Computed values

LDA run on Sc2Se3 (scandium sesquiselenide) [P2_1/m], (010) face, 3.8 Å slab finished: calculated direct band gap = 1.784 eV; vs expt.: bulk Sc2Se3 (Fddd): band gap 2.13 eV
HSE06 run on Be2HgZnSe4 [Cm] finished: calculated direct band gap = 2.059 eV
HISS run on KBaSb(110) surface [F-43m], 14.4 Å slab finished: calculated direct band gap = 1.536 eV
HSEsol run on HfZrS3Se [C2/m], 2D sheet, 3-layer slab finished: calculated direct band gap = 1.520 eV, hole effective mass (harmonic mean over directions) = 0.238 m₀
HSE06 run on Cu2AlBS4(100) surface [I-4], 10.1 Å slab finished: calculated direct band gap = 1.936 eV
TASK run on GaAl4PSb4(100) surface [Imm2], 8.5 Å slab finished: calculated direct band gap = 1.636 eV
HISS run on InAlSbAs(11-20) surface [P3m1], 8.6 Å slab finished: calculated direct band gap = 2.041 eV
PBEsol run on Mg2Cd3S4Te [R3m] finished: calculated direct band gap = 0.302 eV
HSE06+D3(BJ) run on GaS (gallium monosulfide) [C2/m], 2D sheet, 2-layer slab finished: calculated direct band gap = 3.080 eV, hole effective mass (harmonic mean over directions) = 1.842 m₀; vs expt.: bulk GaS (hexagonal layered, P63/mmc): smallest direct gap 3.1 eV
HSE06 run on BaAuSn(100) surface [Imm2], 4.9 Å slab finished: calculated direct band gap = 0.466 eV
HSE06 run on Ag2PdSnF8 [P-1] finished: calculated direct band gap = 2.861 eV
PBEsol run on Sr2TiPtO6(100) surface [I4/m], 11.0 Å slab finished: calculated direct band gap = 0.555 eV
r2SCAN+SOC run on CaYAgS3(100) surface [P2_1/m], 7.3 Å slab finished: calculated direct band gap = 1.063 eV
HSE06 run on In2AlN2As(100) surface [Imm2], 3.7 Å slab finished: calculated direct band gap = 2.765 eV
HSE06+D3(BJ) run on Pt3PdSe8 [R-3m], 2D sheet, 2-layer slab finished: calculated direct band gap = 1.189 eV
GAM run on HfZr3Se8 [R-3m], 2D sheet, 1L finished: calculated direct band gap = 0.561 eV
HSE06 run on MgGa2GeO6(100) surface [C2/c], 8.3 Å slab finished: calculated direct band gap = 4.369 eV
rev-vdW-DF2 run on PbZnO2 [P4mm] finished: calculated direct band gap = 0.915 eV
N12 run on pyrite-type GeN2(001) surface [Pa-3], 4.7 Å slab finished: calculated direct band gap = 1.782 eV
SCAN run on CaAl2Se4(100) surface [I422], 11.2 Å slab finished: calculated direct band gap = 3.235 eV
HISS+SOC run on Te (tellurium) [P2_12_12_1], (010) face, 17.0 Å slab (remark: doubtful) finished: calculated direct band gap = 0.969 eV; vs expt.: bulk Te (P3121): band gap 0.34 eV (crystalline Te)
HSE12+SOC run on barite (barium sulphate) finished: calculated direct band gap = 8.672 eV
HSE06+D3 run on MgBi2Te4 [R-3m], 2D sheet, 1L finished: calculated direct band gap = 1.888 eV, hole effective mass (harmonic mean over directions) = 0.415 m₀
HSE06 run on RbPtO6I(11-20) surface [P312], 5.2 Å slab finished: calculated direct band gap = 2.889 eV
r²SCAN run on Ga3N2P [P31m], (10-10) surface, 15.3 Å film finished: calculated direct band gap = 1.212 eV
PBEsol run on Na4LiI5 [Immm], (100) surface, 8.9 Å film finished: calculated direct band gap = 3.358 eV
HSE03+SOC run on Li2HgHF6(100) surface [C2/m], 11.2 Å slab (remark: doubtful: the gap is so narrow that the bands may be crossed or inverted) finished: calculated direct band gap = 0.058 eV
rev-vdW-DF2 run on Cd4HgSeTe4 [Imm2] (remark: doubtful: the gap is so narrow that the bands may be crossed or inverted) finished: calculated direct band gap = 0.080 eV
GW (G0W0@r2SCAN) run on ZrTiO4 (zirconium titanate) [P-42_1m] finished: calculated direct band gap = 4.090 eV; vs expt.: ZrTiO4 (alloy, Pbcn): band gap 3.65 eV (diffuse reflectance at room temperature)
r²SCAN run on Cu2HfSe2Te(110) surface [C2/m], 3.8 Å slab finished: calculated direct band gap = 1.218 eV
LDA run on Bi2InS4Cl [C2/m] finished: calculated direct band gap = 1.600 eV
HSE06 run on 4H-germanium(10-11) surface [P6_3/mmc], hydrogen-terminated film, 4.2 Å thick finished: calculated direct band gap = 2.578 eV